DFT results

DD-r2SCANH run on Li2B2S5 (space group Cmcm) finished: calculated Eg = 4.48 eV
HSE run on intermetallic Ca3MgSn2 (space group I-42d) finished: calculated Eg = 1.05 eV
HSE run on LiTl2AlF6 (lithium thallium aluminum fluoride) (space group Fm-3m) finished: calculated Eg = 5.51 eV
GW (G0W0@HSE06) run on AlSi2P5 (space group P2_1), start: HSE06 finished: calculated Eg = 0.37 eV
r²SCAN run on KSbS2 (space group C2/c) finished: calculated Eg = 1.82 eV; vs measured: band gap = 1.67 eV (polycrystal, 300 K, database entry flagged as not calculated)
GW (G0W0@r2SCAN) run on LuOCl (lutetium oxychloride) (space group R-3m), start: r²SCAN finished: calculated Eg = 7.03 eV
HSE run on KWSbO6 (space group Ima2) finished: calculated Eg = 4.45 eV
HSE run on HfSiTe4 (space group Cmc2_1) finished: calculated Eg = 0.85 eV
HSE run on Na4Te2(CO3) (space group P-6m2) finished: calculated Eg = 1.68 eV
r2SCAN+rVV10 run on La2NbReN6 (lanthanum niobium rhenium nitride) (space group R3) finished: calculated Eg = 1.24 eV
HSE run on MgTa2S4 (magnesium tantalum sulfide) (space group Pnnm) finished: calculated Eg = 0.54 eV
r2SCAN+rVV10 run on La2MnVO6 (space group C2/m) finished: calculated Eg = 0.16 eV
r²SCAN run on TiNiSi (space group P63mc) finished: calculated Eg = 0.29 eV
r2SCAN+rVV10 run on Sr3SbI3 (space group Pm-3m) finished: calculated Eg = 1.56 eV
HSE run on LiMg2AuF8 (lithium magnesium gold fluoride) (space group P1) finished: calculated Eg = 3.43 eV
HSE run on ThSiO4 (thorium silicate) (space group I4_1/a) finished: calculated Eg = 6.80 eV
HSE run on LiMoF4 (lithium molybdenum fluoride) (space group Cmmm) finished: calculated Eg = 3.75 eV
HSE run on CaIn2Te4 (calcium indium telluride) (space group Cccm) finished: calculated Eg = 1.53 eV
r²SCAN run on SrMoO4 (strontium molybdate) (space group I4_1/amd) finished: calculated Eg = 4.35 eV
DD-r2SCANH run on CaBeF4 (calcium fluoroberyllate) (space group P2_1/c) finished: calculated Eg = 14.06 eV
DD-r2SCANH run on KSiBO4 (space group P6_3) finished: calculated Eg = 9.63 eV
HSE run on K2PaF7 (potassium heptafluoroprotactinate(V)) (space group C2/c) finished: calculated Eg = 6.36 eV
r2SCAN+rVV10 run on intermetallic La2Au (space group Pnma) finished: calculated Eg = 0.00 eV
GW (G0W0@r2SCAN) run on pseudowollastonite-type strontium germanate (space group C2/c) finished: calculated Eg = 6.42 eV; vs measured: band gap = 5.2 eV (optical transmission)
HSE run on LaRh (space group Fm-3m) finished: calculated Eg = 0.00 eV
GW (G0W0@r2SCAN) run on Li2ZrTeO6 (space group R3), start: r²SCAN finished: calculated Eg = 5.63 eV; vs measured: band gap = 4.06 eV
HSE run on Rb2NaRhF6 (rubidium sodium rhodium fluoride) (space group Fm-3m) finished: calculated Eg = 4.52 eV
HSE run on CsBeNbO4 (cesium beryllium niobium oxide) (space group P6_3) finished: calculated Eg = 6.15 eV
HSE run on BaAg2GeSe4 (space group I222) finished: calculated Eg = 1.01 eV; vs measured: band gap = 1.57 eV (298 K, diffuse reflectance)
r²SCAN run on BaPtSi3 (barium platinum silicide) (space group I4mm) finished: calculated Eg = 0.00 eV; vs measured: band gap = 0 eV (a metal, no gap)
HSEsol run on Na2AuSb (sodium gold antimonide) (space group Cmcm) finished: calculated Eg = 0.59 eV
HSE run on Li3PO2F4 (space group P-42_1m) finished: calculated Eg = 7.99 eV